AM05 run on HfTa2Ge2Si4 (C222) finished: density of states within about 0.2 eV of the Fermi level = 0.213 states/eV per atom
PBEsol run on Sr4AuGa (P4/mmm) finished: volume = 35.0 Å³/atom
HSE06 run on Hf2Zr2O (P-3m1) finished: lowest optical phonon at the zone centre (negative if imaginary) = 67.37 cm⁻¹
OFR2 run on MnCo2S4 (P-1) (remark: not the ground state) finished: magnetic moment = 0.00 μB/atom
PBEsol run on AlGa2P2Sb (Cm) finished: transverse speed of sound in a polycrystal = 3.143 km/s, elastic Debye temperature = 367.0 K
PBEsol run on Sc3LuO6 (P3m1) finished: volume = 11.2 Å³/atom
r2SCAN run on AgAl5 (P2/m) finished: density of states within about 0.2 eV of the Fermi level = 0.338 states/eV per atom
vdW-DF3-opt1 run on LaCaCu2Ga2 (P-3m1) finished: formation energy = -0.42 eV/atom
LDA run on HfTiCSb (P6_3mc) finished: theoretical band gap = 0.00 eV
PBEsol run on InNbO4 (P2/c), at 8 GPa (remark: without LO-TO splitting) finished: highest zone-center phonon = 826 cm-1 [experiment: InNbO4 (P2/c) at ambient pressure: highest zone-centre phonon = 817 cm⁻¹ (powder, Raman spectroscopy)]
r2SCAN+SOC run on Ba2CrNbS4O2 (I4/mmm) (remark: not the ground state) finished: magnetic moment = 0.30 μB/atom
PBEsol run on Sc2SbTe (P-6m2) finished: elastic Debye temperature = 306.3 K
r2SCAN run on Hf3ZrCN3 (Pm-3m) (remark: without LO-TO splitting) finished: highest zone-center phonon = 566 cm-1
HSE12s run on NbIrIn (P-62m) finished: density of states within about 0.2 eV of the Fermi level = 0.324 states/eV per atom
HSE06 run on Sr3SSe2 (Immm) finished: theoretical smallest direct gap = 3.646 eV
HISS run on CaSe2 (Cmcm) (remark: doubtful) finished: theoretical band gap = 0.52 eV